First-principles data

A sheet of In2Ga2S3Te was studied in GLLB-SC, where its calculated minimum direct energy gap equals 1.945 eV.

Within PBEsol, Ca1 Cd1 O8 S2 in Amm2, orthorhombic is found to have a calculated minimum direct energy gap of 4.062 eV.

Within HSE06@PBE, ZrSiC2 in P3m1 (+1.6% biaxial strain in the (0001) plane, other dimensions held) is found to have a calculated minimum direct energy gap of 1.731 eV.

Within PBE+D3(BJ), Ga1 In1 Se2 in R3m, rhombohedral is found to have a calculated minimum direct energy gap of 0.325 eV.

Within HSEsol, cuprite (red copper oxide) (uniaxial strain ε = +1.5% along [001]) is found to have a calculated minimum direct energy gap of 1.881 eV. As measured, unstrained Cu2O (cubic, Pn-3m) has a band gap of 2.17 eV (298 K).

Within PBE0@PBE, Mo4 S1 Te7 in Pm, monoclinic (+3.6% [100]/[001] shear strain) is found to have a calculated minimum direct energy gap of 1.833 eV.

Within HSE06@PBE, a sheet of Bi4 S3 Se3 is found to have a calculated minimum direct energy gap of 1.550 eV.

Li2ZnSnS4 in I-4 was studied in HSE06@PBE, where its calculated minimum direct energy gap equals 3.154 eV. Experiment gives Li2ZnSnS4 (Pc) a band gap of 2.87 eV (powder, diffuse reflectance).

GaAl2PAs2 in P3m1 (at 1 GPa) was studied in HSE06@PBE, where its calculated minimum direct energy gap equals 2.292 eV.

Cd2 S1 Se1 in P-4m2, tetragonal (+2% strain along [100], no Poisson relaxation) was studied in HSE06@PBE, where its calculated minimum direct energy gap equals 1.418 eV.

Within HSE06@PBE, YNbO4 in P-4m2 is found to have a calculated minimum direct energy gap of 4.130 eV. In the lab, YNbO4 (monoclinic fergusonite, C2/c) shows a band gap of 4.55 eV (powder, UV-vis diffuse reflectance).

titanium orthosilicate in Cmmm, orthorhombic (uniaxial strain ε = +2% along [001]) was studied in GW (G0W0@PBE), where its calculated minimum direct energy gap equals 2.680 eV.